Crystal; Symmetry; Case; Theory; Remark; Highest zone-center phonon [cm⁻¹]; experimental value
Sc2InN3; P-3m1; -; LDA; without LO-TO splitting; 630; -
Cu2NiAl; F-43m; -; PBE; without LO-TO splitting; 297; -
ZnAl2O4; Fd-3m; fixed CdAl2O4 cell; MACE-MPA-0 (machine-learned potential); without LO-TO splitting; 640; unstrained ZnAl2O4 (Fd-3m): highest zone-centre phonon 758 cm⁻¹ (single crystal, Raman)
HgTe; P3221; -; PBEsol; without LO-TO splitting; 165; HgTe (zinc blende, F-43m): highest zone-centre phonon 116 cm⁻¹ (film, 1.5 K, resonant Raman scattering)
Zn2HgSTe2; P3m1; -; PBEsol; without LO-TO splitting; 265; -
W4Hf3Si5; Cm; -; PET-MAD-S 1.6 (machine-learned potential); without LO-TO splitting; 442; -
TaVSe5; Pm; -; MACE-MPA-0 (machine-learned potential); without LO-TO splitting; 256; -
SrAlSi; P-6m2; -; PBEsol; without LO-TO splitting; 432; -
Pb2ZnSSe2; I-4m2; fixed Cd2ZnSSe2 cell; PBE; without LO-TO splitting; 284; -
AgH4InO4; P2/m; -; PBE+D3(BJ); without LO-TO splitting; 3708; -
γ-TiAl; P4/mmm; +2% strain applied along the [100] axis; PBE; without LO-TO splitting; 297; -
Ge3Si5; P3m1; -; PBEsol; without LO-TO splitting; 482; -
Ta3Mo3Co7; R3m; -; MACE-MPA-0 (machine-learned potential); without LO-TO splitting; 291; -
GeSiO4; Cmmm; +2.4% uniaxial deformation along [100], cell otherwise fixed; r2SCAN; without LO-TO splitting; 884; -
cubic Cs3Sb; Fm-3m; -; PBE; without LO-TO splitting; 65; -
Fe2PtCo; Pmmm; -; EAM (force field); without LO-TO splitting; 281; -
Li8SnO6; P6_3cm; -; rigid-ion Morse (force field); without LO-TO splitting; 801; -
InGa2SbAs2; P3m1; -; PET-OMat-S (machine-learned potential); without LO-TO splitting; 236; -
CuCoNi2; F-43m; -; PET-OMat-S (machine-learned potential); without LO-TO splitting; 262; -
HfTaC2; P4/mmm; at 20 GPa; PBE; without LO-TO splitting; 681; -
GeSi7; Pmm2; at 2 GPa; PBEsol; without LO-TO splitting; 512; -
Ge7C3; Imm2; -; SevenNet-l3i5 (machine-learned potential); "doubtful: it relaxed to a cell whose proportions differ from the given one's by over 8%; without LO-TO splitting"; 570; -
WS3; Pm-3m; +2.4% biaxial strain in the (111) plane; PET-OMAD-S (machine-learned potential); without LO-TO splitting; 385; -
rutile GeO2; P42/mnm; -; PET-OMat-S (machine-learned potential); without LO-TO splitting; 780; highest zone-centre phonon 873 cm⁻¹ (rutile-type, 300 K, micro-Raman spectroscopy)